Calculated properties

GGA-PBEsol gives Pb(S)^0 in Pb2STe in R-3m, no. 166 (32-atom cell, μi = μi(pure element)) an E_f of 2.8 eV.
GGA-PBEsol gives SrYLuF8 in C2, no. 5 a median optical transition energy of 12.12 eV and an alloy formation enthalpy from the C2/m parent compounds SrY2F8 and SrLu2F8 of 0.355 meV per atom.
PET-OMAD-S (machine-learned potential) predicts that a Sr2HgGe(110) slab in Fm-3m, no. 225 (13.6 Å thick film) has a surface energy σ of 0.5 J/m^2.
r²SCAN gives Nb substituting for Mo (next to 4 S and 2 Se) in MoVS3Se in P1 (1 in 4) a DOS near EF (about ±0.4 eV) of 0.401 states/eV per atom, an electron spin polarization in an energy window around EF of -26.03 %, a total magnetization of the cell of 3.627 μB and a largest on-site spin moment of 0.930 μB.
GGA-PBEsol predicts that Sr2CuCrO3S in P4/nmm, no. 129 has a volume per atom of 14 Å³ per atom.
HSE predicts that the (110) surface of RuNi4Al5 in C2/m (7.7 Å film) has a work function Φ of 4.6 eV.
AM05 predicts that Ge(As) (next to 3 Ga and 1 In) in In3Ga4As2Sb5 in P1, no. 1 (1 out of 4) (remark: doubtful: it includes the strain energy of another functional's geometry) has an energy of substitution of 0.8 eV.
PET-OMAD-S (machine-learned potential) predicts that MgLaSc2Pd4 in R-3m, no. 166 has a formation enthalpy of -0.8 eV per atom.
r²SCAN+SOC predicts that V(Lu)^0 in LuIr3B2 in P6/mmm, no. 191 (36 atoms per supercell) has a DOS near EF (about ±0.4 eV) of 0.344 states/eV per atom.
HISS predicts that V(Sc)^0 in ScFe4Ga in F-43m, no. 216 (24 atoms per supercell) has a DOS near EF (about ±0.4 eV) of 0.348 states/eV per atom, an electron spin polarization in an energy window around EF of -15.23 %, a total magnetization of the cell of 44.89 μB and a largest on-site spin moment of 3.092 μB.
r²SCAN predicts that Sr4SbP2 in I-42d has a lattice parameter a of 9.567 Å and a length of lattice vector c of 9.439 Å.
As measured, bulk V2O5 (Pmmn) has a smallest direct gap of 2.3 eV (powder, diffuse reflectance). HSE gives an α-V2O5(100) slab (7.1 Å thick film) a calculated min. direct gap of 4.018 eV.